Crystal & Space group & Case & Theory & Result & measured \\
\hline
Si4TaW & P6222, hexagonal & compare: mixture & LDA & V0 (LDA) 13.55 Å³/atom; energy of formation ΔEf (DFT-LDA) -0.471 eV/atom & - \\
Ge7Rh3 & Im-3m, cubic & compare: mixture & LDA & V0 (LDA) 15.78 Å³/atom; energy of formation ΔEf (DFT-LDA) -0.374 eV/atom & - \\
dichromium nitride & P-31m, trigonal & compare: mixture & LDA & V0 (LDA) 9.12 Å³/atom; energy of formation ΔEf (DFT-LDA) -0.682 eV/atom; maximum local magnetic moment (LDA) 0.00 Bohr magnetons & volume = 9.97 Å³/atom (diffraction), formation enthalpy = -31 kcal/mol \\
Hf4NS & P63/mmc, hexagonal & compare: mixture & LDA & V0 (LDA) 16.50 Å³/atom; energy of formation ΔEf (DFT-LDA) -1.276 eV/atom & - \\
spinel MgRh2O4 & Fd-3m & compare: mixture & LDA & V0 (LDA) 10.76 Å³/atom; energy of formation ΔEf (DFT-LDA) -1.549 eV/atom & volume = 11.08 Å³/atom (diffraction) \\
Cu2GeScSi & P4/nmm, tetragonal & compare: mixture & LDA & V0 (LDA) 14.31 Å³/atom; energy of formation ΔEf (DFT-LDA) -0.507 eV/atom & - \\
SbSiTa & P4/nmm, tetragonal & compare: mixture & LDA & V0 (LDA) 17.54 Å³/atom; energy of formation ΔEf (DFT-LDA) -0.389 eV/atom & - \\
CaSn3 & Pm-3m, cubic & compare: mixture & LDA & V0 (LDA) 24.85 Å³/atom; energy of formation ΔEf (DFT-LDA) -0.478 eV/atom & volume = 26.49 Å³/atom (diffraction), formation enthalpy = -180 kJ/mol (give or take 0.044, at 298 K) \\